Simulation summary

[DFT-LDA] Re2O4Cl5 (P1, no. 1) (remark: doubtful): mean electron effective mass = 4.80 m_e
[rev-vdW-DF2] hcp ruthenium metal: density of states within about 0.2 eV of the Fermi level = 0.795 states/eV per atom, mean Fermi velocity = 6.838 10⁵ m/s
[HSE06@PBE] PbGe3Si2N8 (C2, no. 5): theoretical band gap = 2.65 eV
[GGA-PBEsol] TaMoN (P4/nmm, no. 129), ε_biax = -1.5% in the (110) plane: volume = 11.9 Å³/atom; vs observed: unstrained TaMoN (P4/nmm): volume = 12.34 Å³/atom (diffraction)
[HSE06 hybrid DFT] ZrS2 (P-3m1): theoretical band gap = 1.43 eV; vs observed: band gap = 1.68 eV (C6, indirect)
[LDA+SOC] LaAlTe3 (P3m1) (remark: doubtful: the gap is so narrow that the bands may be crossed or inverted): theoretical band gap = 0.14 eV
[PET-MAD-S 1.6 (machine-learned potential)] Sn3PbO4, ultrathin sheet, ΔL/L0 = +1.6% along the in-plane direction orthogonal to a shortest lattice vector, other dimensions clamped: lowest optical phonon at the zone centre (negative if imaginary) = 62.64 cm⁻¹
[optB88-vdW] Sn3S2Se4 (C2/m, no. 12), ε_biax = +1.5% in the (100) plane: theoretical smallest direct gap = 0.510 eV
[PET-OMAD-S (machine-learned potential)] ilmenite-type ZnGeO3 (R-3), +0.5% biaxial strain in the (10-10) plane: volume = 10.0 Å³/atom
[GGA-PBEsol] ScGaO3 (R3c, no. 161), +2% biaxial strain in (0001), no Poisson relaxation: theoretical smallest direct gap = 3.284 eV
[GGA-PBE] yttrium(III) oxide (P2_1/m, no. 11): mean electron effective mass = 0.99 m_e
[bond-order (force field)] zincblende gallium(III) arsenide (F-43m, no. 216), ε_biax = -1.5% in the (001) plane: lowest optical phonon at the zone centre (negative if imaginary) = 310.1 cm⁻¹
[SevenNet-0 (machine-learned potential)] elemental tin (I4/mmm, no. 139) (remark: without LO-TO splitting): highest zone-center phonon frequency = 176 cm-1; vs observed: Sn (beta-Sn, body-centred tetragonal, I41/amd): highest zone-centre phonon = 125.1 cm⁻¹ (300 K, Raman scattering)
[GGA-PBEsol] diamond-cubic Ge (Fd-3m): lattice constant a = 5.688 Å, density = 5.243 g/cm³, mean distance to the nearest neighbour = 2.463 Å, shortest distance from Ge to another atom = 2.463 Å; vs observed: a = 5.658 Å (diamond, table headed low temperature), density = 5.323 g/cm³ (cubic, 298 K)
[LDA+SOC] YHfZr3AlN2 (P3m1, no. 156), at 15 GPa: theoretical band gap = 0.00 eV
[PET-OMat-S (machine-learned potential)] HfZrO4 (P-4m2), +1.5% biaxial strain in the (001) plane: energy relative to the unstrained cell = 8.610 meV/atom, mean in-plane stress, positive in tension = 7.860 GPa